DFT results

compound	symmetry	system	functional	remark	result	experiment
orthorhombic Cr2O3S3	Cmmm	-	GGA-PBEsol	-	frequency of the lowest Γ-point optical mode (negative values denote imaginary frequencies) -156.2 cm-1	-
tetragonal Ga3InSb4	P-4m2	Pmm2-type ordering	r2SCAN meta-GGA	-	E − E(P-4m2 ordering) -0.060 meV per atom	-
orthorhombic Al2AsGaSb2	Imm2	P = 1.5 GPa	GGA-PBEsol	-	frequency of the lowest Γ-point optical mode (negative values denote imaginary frequencies) 57.74 cm-1	-
trigonal Al2InN4Sc	P3m1	-	DFT-LDA	-	average high-frequency dielectric constant 6.000; n∞ (orientational average) 2.450	-
monoclinic Cd5S3Se2	Cm	-1.5% biaxial strain parallel to (001)	Stillinger-Weber (force field)	-	strain energy per atom 4.506 meV per atom; average in-plane stress (tensile positive) -1.857 GPa	-
tetragonal Ag2F5Li3	I4/mmm	P = 6 GPa	GGA-PBEsol	-	average volume per atom 10 A^3/atom	-
monoclinic Al2GaN4Sc	Pm	(010) biaxial strain, ε∥ = +4.5%, ε⊥ = 0	HSE06 hybrid DFT	-	computed minimum vertical band gap 3.904 eV	-
PbZrO3	P4mm	-	DFT-LDA	-	computed VBM–CBM gap 2.0 eV	-
orthorhombic PbPd3Se4	Pmmm	-	GGA-PBEsol	-	DOS near EF (about ±0.2 eV) 0.414 states/eV per atom	-
GaAl2BN4	Pmm2	-	PBE+D3(BJ)	-	harmonic average of the effective mass of holes over crystal directions 1.742 mₑ	-
RuCo	R-3m	-	r2SCAN meta-GGA	-	DOS near EF (about ±0.4 eV) 1.068 states/eV per atom; largest local magnetic moment (spin contribution) 1.994 μ_B	-
trigonal CdMgO6Zn4	P3m1	+0.5% axial strain in the [1-100] direction	DFT-LDA	doubtful: the gap is so narrow that the bands may be inverted	harmonic average of the effective mass of holes over crystal directions 0.503 mₑ	-
Mo2S3Se	-	freestanding sheet, isotropic in-plane strain of +2.4%	BLYP	-	computed VBM–CBM gap 1.0 eV	-
LaPd2Ge2	I4/mmm	-3% uniaxial strain along [001]	GGA-PBEsol	-	DOS near EF (about ±0.2 eV) 0.508 states/eV per atom; strain energy per atom 5.486 meV per atom; uniaxial normal stress (compression negative) -2.918 GPa	-
orthorhombic SSeTe4Zn6	C222	-	MS2	-	electron effective mass m* 0.12 mₑ	-
Sc2Ge2Te5	P-3m1	at 6 GPa	rev-vdW-DF2	-	unit cell dimension a 4.016 Å; unit cell dimension c 16.38 Å; density ρ 6.337 g/cm^3; average distance from each atom to its closest neighbor 2.839 Å; distance from scandium to the closest atom in its first coordination shell 2.788 Å; longest Sc bond length in the first coordination shell 2.962 Å	-
hexagonal Na2Pt	P6_3/mmc	+0.5% biaxial strain parallel to (10-10)	MACE-MPA-0 (machine-learned potential)	without LO-TO splitting	ω_max(Γ) 215 cm-1	-
ReWS4	Pm	+1.5% uniaxial strain along [100]	PBE+D3(BJ)	-	DOS near EF (about ±0.2 eV) 0.443 states/eV per atom; strain energy per atom 1.783 meV per atom; uniaxial normal stress (compression negative) 2.114 GPa	-
trigonal Cu2InO4Sc	P-3m1	-	WC	-	bulk modulus B 139 GPa	-
tetragonal Ba3HfO9Ti2	P4/mmm	+2% axial strain in the [001] direction	optB88-vdW	-	harmonic average of the effective mass of holes over crystal directions 1.380 mₑ	-
rhombohedral KLaO2	R-3m	+2.4% biaxial strain parallel to (10-10)	GGA-PBEsol	-	computed minimum vertical band gap 3.630 eV	-
trigonal GaN3ScY	P3m1	-	DFT-LDA	-	E_f -1.5 eV atom⁻¹	-
hexagonal FeGe	P6/mmm	shear strain of +2.4% between the [0001] and [1-100] directions	GGA-PBEsol	-	magnetization M 0.6 Bohr magnetons per atom	FeGe (P213): net moment = 0.5 μB/atom (on a bulk sample)
CuO	P42/mmc	-	DFT-LDA	-	DOS near EF (about ±0.2 eV) 0.552 states/eV per atom; mean magnitude of the group velocity on the Fermi surface 3.016 10⁵ m/s	-
rock-salt ScSb	Fm-3m	+2% uniaxial strain along [001]	revPBE	-	average volume per atom 26 A^3/atom	unstrained ScSb (Fm-3m): volume = 25.14 Å³/atom (diffraction)
tetragonal B4FeMnMo4	P4/m	+3% biaxial strain parallel to (001)	SevenNet-0 (machine-learned potential)	-	average volume per atom 11 A^3/atom	-
hexagonal CFNaO3Zn	P-6m2	-	DFT-LDA	-	average volume per atom 11 A^3/atom	-
trigonal BeSeTeZn	P3m1	+0.75% biaxial strain parallel to (0001)	GGA-PBE	-	frequency of the lowest Γ-point optical mode (negative values denote imaginary frequencies) 59.34 cm-1	-
hexagonal NZr3	P6_322	-	SevenNet-l3i5 (machine-learned potential)	-	E_f -1.0 eV atom⁻¹	-
CuAsF4	Cmmm	-	GGA-PBEsol	-	E_f -1.5 eV atom⁻¹	-
trigonal HfN2Zr	P-3m1	P-3m1 ordered phase, 25% dissimilar pairs	revPBE	-	DOS near EF (about ±0.4 eV) 0.270 states/eV per atom; E − E(P3m1 ordering) 0.587 meV per atom	-
LiCoMo2O8	C2/c	-	PBE+U	-	magnetization M 0.0 Bohr magnetons per atom	-